YSc2GaN4 (Pm), on the lattice of YIn2GaN4
functional: GGA-PBEsol
remark: without LO-TO splitting
maximum zone-center phonon frequency (no LO-TO splitting): 598 1/cm

TaNbRh2Pt2Zn2 (C222)
functional: SevenNet-l3i5 (machine-learned potential)
remark: without LO-TO splitting
maximum zone-center phonon frequency (no LO-TO splitting): 205 1/cm

InTaF<sub>6</sub> (R-3)
functional: HSE06 hybrid DFT
remark: doubtful
electron effective mass m*: 2.50 mₑ

RaSrPd2O6 (P3m1)
functional: GGA-PBEsol
total (electronic + ionic) dielectric constant: 16.1

Ru<sub>4</sub>NiAu (P4/mmm)
functional: r2SCAN meta-GGA
lowest optical phonon frequency at Γ (imaginary shown as negative): 77.01 1/cm

Ba<sub>3</sub>SrNb<sub>2</sub>O<sub>9</sub> (P-3m1)
functional: M08-SO
theoretical bandgap energy: 7.44 eV

IrPtCu<sub>2</sub> (P4mm)
functional: GGA-PBEsol
θ<sub>D</sub>^el: 336.1 K

SrPbSe<sub>2</sub> (P4/mmm)
functional: PET-OMAD-S (machine-learned potential)
lowest optical phonon frequency at Γ (imaginary shown as negative): 34.93 1/cm

Sc<sub>2</sub>InGaN<sub>4</sub> (Pm)
functional: HSE06 hybrid DFT
ΔE<sub>f</sub>: -0.99 eV per atom

BaMgC<sub>2</sub>O<sub>6</sub> (R-3)
functional: MACE-MPA-0+D3(BJ) (machine-learned potential)
cell volume per atom: 12.5 Å³ per atom
experiment: BaMgC2O6 (R32): volume = 12.21 Å³/atom (diffraction)

YGaAl2N4 (Pmm2), +3.6% uniaxial strain along [010]
functional: GGA-PBEsol
total (electronic + ionic) dielectric constant: 11.6

Cd2Mg3S2Te3 (R3m), +1% biaxial strain in the (0001) plane
functional: GGA-PBEsol
energy difference ΔE with respect to the unstrained lattice: 1.336 meV/atom
mean in-plane stress (negative in compression): 0.722 GPa

CsMgAgS<sub>2</sub> (Cmme), +1.5% biaxial strain in the (010) plane
functional: HSE06 hybrid DFT
theoretical bandgap energy: 3.39 eV

Ag<sub>2</sub>PbSnCl<sub>6</sub> (R3)
functional: HSE06 hybrid DFT
lowest optical phonon frequency at Γ (imaginary shown as negative): 28.93 1/cm

TiIrCdAl (F-43m)
functional: GGA-PBEsol
cell volume per atom: 15.5 Å³ per atom

GeHgSeTe (P-6m2)
functional: optB88-vdW
ΔE<sub>f</sub>: 0.01 eV per atom

Sc3As2Se (Immm)
functional: MACE-MPA-0 (machine-learned potential)
cell volume per atom: 20.6 Å³ per atom

Lu<sub>2</sub>YBiO<sub>6</sub> (R3)
functional: AK13
electron effective mass m*: 1.74 mₑ

RbAu3S2 (P-3m1)
functional: HSE06 hybrid DFT
theoretical smallest direct gap: 3.254 eV

ZrV<sub>4</sub>Hf (F-43m)
functional: GGA-PBEsol
lowest optical phonon frequency at Γ (imaginary shown as negative): 93.31 1/cm

Sr<sub>2</sub>Hf<sub>3</sub>O<sub>8</sub> (C2/m), at 1.5 GPa
functional: HISS+SOC
theoretical bandgap energy: 6.79 eV

KInSe<sub>2</sub> (P-3m1)
functional: vdW-DF3-opt1
cell volume per atom: 26.6 Å³ per atom
experiment: KInSe2 (C2/c): volume = 31.17 Å³/atom (diffraction)

germanium (Ge) (Cmcm)
functional: MS-PBEl
cell volume per atom: 19.0 Å³ per atom
experiment: Ge (Fd-3m): volume = 22.63 Å³/atom (298 K, diffraction)

NiAs-type SnCu
functional: GGA-PBEsol
electron-phonon resistivity at 300 K: 5.4 μΩ·cm

YZrZnCd (I4/mmm)
functional: HSE12s
near-Fermi-level density of states (DOS, window half-width ≈ 0.2 eV): 0.683 states/eV per atom

cinnabar mercury telluride, +2% biaxial strain in the (11-20) plane
functional: HSE06 hybrid DFT
cell volume per atom: 34.4 Å³ per atom
experiment: unstrained HgTe (F-43m): volume = 33.70 Å³/atom (diffraction)

KAcSn<sub>2</sub>Se<sub>4</sub> (I4/mmm)
functional: r2SCAN meta-GGA
cell volume per atom: 30.3 Å³ per atom

Ga<sub>6</sub>P<sub>2</sub>As<sub>3</sub>Sb (P-4m2)
functional: GFN1-xTB (tight binding)
cell volume per atom: 24.2 Å³ per atom

TiRuCu<sub>2</sub> (P4/mmm)
functional: MACE-MPA-0 (machine-learned potential)
lowest optical phonon frequency at Γ (imaginary shown as negative): 155.3 1/cm

Cs2AuI (Fm-3m)
functional: GGA-PBEsol
cell volume per atom: 41.7 Å³ per atom

Ni<sub>6</sub>SnPb (Cmmm)
functional: PET-OMat-S (machine-learned potential)
ΔE<sub>f</sub>: 0.01 eV per atom

Ti2CrMo3 (R-3m)
functional: OFR2
near-Fermi-level density of states (DOS, window half-width ≈ 0.4 eV): 0.678 states/eV per atom
E<sub>mix</sub> (ref. TiCr<sub>2</sub> and TiMo<sub>2</sub>, both Fd-3m): 19.65 meV/atom